Task: estimate the PBEsol result for the point defect As(Si) (next to 2 Ni, 3 Si and 4 Ta) in tantalum nickel silicide Ta3NiSi4 in #6 (25% As).
Answer: lattice constant a 4.962 Å, lattice constant b 3.540 Å, lattice constant c 7.118 Å, mean distance from the doped site to its 9 nearest neighbours 2.628 Å and change in volume per atom 4.592 %

Q: What does PET-OMAD-S (machine-learned potential) give for the tungsten zirconium molybdenum selenide WZrMo2Se8 in #25 (remark: doubtful: it includes the strain energy of another functional's geometry)?
A: The energy of mixing from WMo3Se8 and WZr3Se8 in the Pmm2 structure is 35.48 meV/atom.

Task: estimate the PBEsol result for a (100)-oriented intermetallic NbNiAl2 surface in #119 (7.5 Å film).
Answer: surface energy 2.01 J/m²

Q: What does PBE+D3 give for the point defect O(C) in lithium carbide LiC6 in #65 (1 in 24)?
A: The density of states within about 0.4 eV of the Fermi level is 0.109 states/eV per atom.

Task: estimate the r²SCAN+D3(BJ) result for the barium strontium hafnium oxide BaSrHf2O6 in #38 (remark: doubtful).
Answer: volume 14.1 Å³ per atom

Q: What does PBEsol give for Al2TaNbN4O2 in #1?
A: The calculated widest gap near the Fermi level is 2.781 eV and the calculated gap between filled and empty levels is 2.781 eV.

Q: What does PBE give for a (010)-oriented Zn4S2SeTe surface in #8 (8.1 Å film)?
A: The electron affinity is 3.69 eV.

Q: What does PBE+D3(BJ) give for NaCl-type lutetium monosulfide?
A: The volume is 18.6 Å³ per atom.
When it is measured, the volume is 18.85 Å³/atom (diffraction).

Q: What does PBEsol give for the point defect Y(Hf) in hafnon (hafnium silicate) (1 in 6)?
A: The lattice constant a is 6.615 Å, the lattice constant c is 5.993 Å, the mean distance from the doped site to its 8 nearest neighbours is 2.279 Å and the change in volume per atom is 2.182 %.

Q: What does LDA give for Ga2Al2N3As in #8?
A: The density of states within about 0.4 eV of the Fermi level is 0.048 states/eV per atom.

Q: What does r²SCAN+rVV10 give for TaSeTe in #160 (remark: doubtful)?
A: The density of states within about 0.4 eV of the Fermi level is 0.640 states/eV per atom.

Task: estimate the MACE-MPA-0 (machine-learned potential) result for a (110)-oriented SnGeO4 surface in #109 (4.7 Å film).
Answer: surface energy 0.85 J/m²

Task: estimate the r²SCAN+rVV10 result for the point defect Ni(Cu) in copper indium sulfide in #194 (1 in 8) (remark: doubtful: it includes the strain energy of another functional's geometry).
Answer: substitution energy 1.07 eV

Task: estimate the MACE-MPA-0 (machine-learned potential) result for a (10-10)-oriented vanadium nitride surface in #194 (4.8 Å film).
Answer: surface energy 1.13 J/m²

Q: What does vdW-DF-cx give for the (11-20) surface plane of indium gallium nitride InGaN2 in #160 (5.1 Å film)?
A: The electron affinity is 4.49 eV.

Q: What does HSE06@PBE give for the (11-20) surface plane of gallium aluminum phosphide GaAlP2 in #160 (5.8 Å film)?
A: The electron affinity is 4.89 eV.